Calculations on scheelite-type scandium vanadate (I4₁/a) with MS-B86bl yield a V/N of 10.8 Å^3/atom. In experiments on ScVO4 (I41/amd), the volume is 11.72 Å³/atom (diffraction). With GFN1-xTB (tight binding), we obtain for InAl2P2As (P3m1) (+3% biaxial strain in the (10-10) plane) a V/N of 23.9 Å^3/atom. With PBEsol, we obtain for Al4NAs3 (Amm2) a V/N of 19.1 Å^3/atom. With PBEsol, we obtain for MgPd₂Pt₂ (Immm) a V/N of 14.9 Å^3/atom.